palladium diphosphide (PdP₂) (C2/c), +0.5% (001) biaxial strain by DFT (PBEsol) => atomic volume 16.5 Å3/atom
Cd2HfGeO6 (R3) by PET-MAD-S 1.6 (machine-learned potential) => atomic volume 12.2 Å3/atom
hcp scandium by vdW-DF2 => atomic volume 25.1 Å3/atom; vs experimental value: volume = 24.81 Å³/atom (diffraction)
SnSi₃C₂Ge₂ (Cmm2), under 5 GPa pressure by PET-OMat-S (machine-learned potential) => atomic volume 15.9 Å3/atom
Mn-Fe-Pd-Pt compound MnFe₃Pd₂Pt₂ (P4mm), uniaxial strain ε = -3.6% along [001] by DFT (PBE) => atomic volume 14.1 Å3/atom
Ba2ZnMoO6 (Fm-3m) by SevenNet-0 (machine-learned potential) => atomic volume 13.9 Å3/atom
GeSb2Te4 (R-3m), +2% uniaxial strain along [1-100] by DFT (PBEsol) => atomic volume 29.0 Å3/atom
barium strontium niobium oxide BaSrNb₂O₆ (Fm3̄m) by DFT (r2SCAN) => atomic volume 13.5 Å3/atom
Ru-Al compound Ru₂Al₉ (P2₁/c), under 3 GPa pressure by DFT (PBE) => atomic volume 16.0 Å3/atom
cubic perovskite BaMoO₃ (Pm3̄m) by DFT (PBEsol) => atomic volume 12.9 Å3/atom
selenium monosulfide (SeS) (P2), under 3 GPa pressure by PBE+D3(BJ) => atomic volume 20.9 Å3/atom
Cd₂Zn₂S₃Se (R3m), uniaxial strain ε = +1.5% along [0001] by SevenNet-0+D3(BJ) (machine-learned potential) => atomic volume 23.1 Å3/atom
elemental silicon-III, +3% (001) biaxial strain by DFT (PBE) => atomic volume 19.3 Å3/atom; vs experimental value: unstrained Si (Ia-3): volume = 18.26 Å³/atom (diffraction)
magnesium zinc oxide MgZn₃O₄ (P3m1), uniaxial strain ε = -3% along [0001] by DFT (PBEsol) => atomic volume 11.7 Å3/atom
europium lead sulfide EuPbS₂ (R3̄m), -1.5% (0001) biaxial strain by DFT (PBE) => atomic volume 26.1 Å3/atom
aluminum vanadium germanide AlVGe₂ (R3m) by revPBE => atomic volume 17.6 Å3/atom